Computed values

Compound & Symmetry & System & Theory & Remark & Result & experimental value \\
\hline
HfZr₄O₁₀ & R3̄m, #166 & - & MACE-MPA-0 (machine-learned potential) & - & shear modulus (Hill average) 85.82 GPa; Young's modulus (Hill average) 229.4 GPa; elastic constant C11 345.8 GPa; elastic constant C12 148.5 GPa; elastic constant C13 206.4 GPa; elastic constant C33 290.7 GPa & - \\
AgCoO₂ & R3̄m, #166 & at the lattice parameters of NaCoO₂ & DFT-LDA & - & shear modulus (Hill average) 29.53 GPa; Young's modulus (Hill average) 86.05 GPa; elastic constant C11 432.6 GPa; elastic constant C12 246.8 GPa; elastic constant C13 316.6 GPa & - \\
In₂GaP₂As & P3m1, #156 & - & GFN1-xTB (tight binding) & - & shear modulus (Hill average) 22.36 GPa; Young's modulus (Hill average) 60.11 GPa; elastic constant C11 98.27 GPa; elastic constant C12 46.18 GPa; elastic constant C13 42.99 GPa; elastic constant C33 119.0 GPa & - \\
Ag₂Au₂SSe & Amm2, #38 & - & SevenNet-0 (machine-learned potential) & - & shear modulus (Hill average) 9.24 GPa; Young's modulus (Hill average) 25.15 GPa & - \\
InGaAlP₃ & P3m1, #156 & - & PET-OMAD-S (machine-learned potential) & - & shear modulus (Hill average) 36.38 GPa; Young's modulus (Hill average) 93.75 GPa; elastic constant C11 128.9 GPa; elastic constant C12 49.08 GPa; elastic constant C13 41.46 GPa; elastic constant C33 142.8 GPa & - \\
ScN & P63mc & on the lattice of InN & DFT-LDA & - & shear modulus (Hill average) 53.43 GPa; Young's modulus (Hill average) 137.5 GPa; elastic constant C11 192.9 GPa; elastic constant C12 84.38 GPa; elastic constant C13 73.73 GPa & - \\
K5Cl4I & R-3m & - & PET-OMat-S (machine-learned potential) & - & shear modulus (Hill average) 8.37 GPa; Young's modulus (Hill average) 21.05 GPa; elastic constant C11 24.73 GPa; elastic constant C12 7.97 GPa; elastic constant C13 10.57 GPa; elastic constant C33 22.43 GPa & - \\
Ca₂WTeO₈ & I4̄, #82 & - & SevenNet-0 (machine-learned potential) & - & shear modulus (Hill average) 20.67 GPa; Young's modulus (Hill average) 56.38 GPa; elastic constant C11 123.0 GPa; elastic constant C12 61.10 GPa; elastic constant C13 39.47 GPa; elastic constant C33 102.5 GPa & - \\
Hf2S3Se & Imm2 & - & MACE-MPA-0 (machine-learned potential) & - & shear modulus (Hill average) 24.24 GPa; Young's modulus (Hill average) 59.77 GPa; Poisson's ratio (Hill average) 0.233; longitudinal speed of sound in a polycrystal 3.375 km/s; transverse speed of sound in a polycrystal 1.992 km/s; elastic Debye temperature 227.5 K & - \\
PtNiCu₂ & Pmm2, #25 & - & MACE-MPA-0 (machine-learned potential) & - & shear modulus (Hill average) 62.89 GPa; Young's modulus (Hill average) 167.8 GPa; Poisson's ratio (Hill average) 0.334; longitudinal speed of sound in a polycrystal 4.506 km/s; transverse speed of sound in a polycrystal 2.250 km/s; elastic Debye temperature 321.9 K & - \\
SrMg₂CO & P3m1, #156 & - & SevenNet-l3i5 (machine-learned potential) & - & shear modulus (Hill average) 35.98 GPa; Young's modulus (Hill average) 90.49 GPa; elastic constant C11 132.4 GPa; elastic constant C12 47.25 GPa; elastic constant C13 27.38 GPa; elastic constant C33 100.3 GPa & - \\
Ge₄SSe₂Te & C2/m, #12 & - & PET-OMAD-S (machine-learned potential) & - & shear modulus (Hill average) 33.12 GPa; Young's modulus (Hill average) 84.35 GPa; Poisson's ratio (Hill average) 0.274; longitudinal speed of sound in a polycrystal 4.294 km/s; transverse speed of sound in a polycrystal 2.397 km/s; elastic Debye temperature 284.0 K & - \\
SnIn₂GeO₆ & R3, #146 & - & SevenNet-l3i5 (machine-learned potential) & - & shear modulus (Hill average) 43.50 GPa; Young's modulus (Hill average) 116.9 GPa; elastic constant C11 213.6 GPa; elastic constant C12 113.0 GPa; elastic constant C13 88.80 GPa; elastic constant C33 145.7 GPa & - \\
RuGa2 & Fddd & on the lattice of RuAl2 & DFT (PBEsol) & - & shear modulus (Hill average) 103.2 GPa; Young's modulus (Hill average) 262.4 GPa; Poisson's ratio (Hill average) 0.272; longitudinal speed of sound in a polycrystal 5.819 km/s; transverse speed of sound in a polycrystal 3.259 km/s; elastic Debye temperature 451.3 K & unstrained RuGa2 (orthorhombic TiSi2 type, Fddd): Debye temperature 450 K (ceramic, from elastic constants, ultrasonic pulse echo) \\
CoPtPdNi & Pmmm, #47 & - & PET-OMat-S (machine-learned potential) & - & shear modulus (Hill average) 85.64 GPa; Young's modulus (Hill average) 221.0 GPa; Poisson's ratio (Hill average) 0.290; longitudinal speed of sound in a polycrystal 4.706 km/s; transverse speed of sound in a polycrystal 2.558 km/s; elastic Debye temperature 358.7 K & - \\
NbZr3O8 & Pmm2 & - & SevenNet-l3i5 (machine-learned potential) & - & shear modulus (Hill average) 40.62 GPa; Young's modulus (Hill average) 111.9 GPa & - \\
ZrSnGe₂O₈ & Cmmm, #65 & - & SevenNet-0 (machine-learned potential) & - & shear modulus (Hill average) 99.02 GPa; Young's modulus (Hill average) 254.1 GPa; Poisson's ratio (Hill average) 0.283; longitudinal speed of sound in a polycrystal 7.446 km/s; transverse speed of sound in a polycrystal 4.095 km/s; elastic Debye temperature 605.2 K & - \\
alpha-Ge & - & - & r2SCAN meta-GGA & - & shear modulus (Hill average) 54.93 GPa; Young's modulus (Hill average) 131.8 GPa; elastic constant C11 127.3 GPa; elastic constant C12 45.91 GPa; elastic constant C44 67.14 GPa & shear modulus 52 GPa (300 K), Young's modulus 141 GPa (orientation average), C11 128.53 GPa (single crystal, 293 K, high purity), C12 48.26 GPa, C44 66.66 GPa (single crystal, 298 K) \\
Al₄SbP₃ & P4̄3m, #215 & - & PET-OMAD-S (machine-learned potential) & - & shear modulus (Hill average) 36.72 GPa; Young's modulus (Hill average) 94.22 GPa; elastic constant C11 105.7 GPa; elastic constant C12 55.70 GPa; elastic constant C44 47.53 GPa; Poisson's ratio (Hill average) 0.283 & - \\
Hf₆AlSiC₄ & P6̄m2, #187 & - & PET-MAD-S 1.6 (machine-learned potential) & - & shear modulus (Hill average) 115.0 GPa; Young's modulus (Hill average) 277.8 GPa; elastic constant C11 315.8 GPa; elastic constant C12 83.10 GPa; elastic constant C13 93.98 GPa; elastic constant C33 254.8 GPa & - \\
MnCoF₄ & Cmmm, #65 & - & PET-OMat-S (machine-learned potential) & - & shear modulus (Hill average) 28.72 GPa; Young's modulus (Hill average) 77.93 GPa & - \\
Mg₃Zn₂Cd₃Te₈ & Pm, #6 & - & PET-OMat-S (machine-learned potential) & - & shear modulus (Hill average) 13.98 GPa; Young's modulus (Hill average) 37.09 GPa; Poisson's ratio (Hill average) 0.326; longitudinal speed of sound in a polycrystal 3.368 km/s; transverse speed of sound in a polycrystal 1.710 km/s; elastic Debye temperature 176.3 K & - \\
Cr₄C₃N & Pm3̄m, #221 & - & PET-OMat-S (machine-learned potential) & not the ground state & shear modulus (Hill average) 126.8 GPa; Young's modulus (Hill average) 318.5 GPa; elastic constant C11 464.6 GPa; elastic constant C12 93.76 GPa; elastic constant C44 97.90 GPa & - \\
TaWMo₂P₄ & Amm2, #38 & - & PET-OMat-S (machine-learned potential) & - & shear modulus (Hill average) 134.8 GPa; Young's modulus (Hill average) 332.5 GPa; Poisson's ratio (Hill average) 0.234; longitudinal speed of sound in a polycrystal 6.395 km/s; transverse speed of sound in a polycrystal 3.770 km/s; elastic Debye temperature 505.4 K & - \\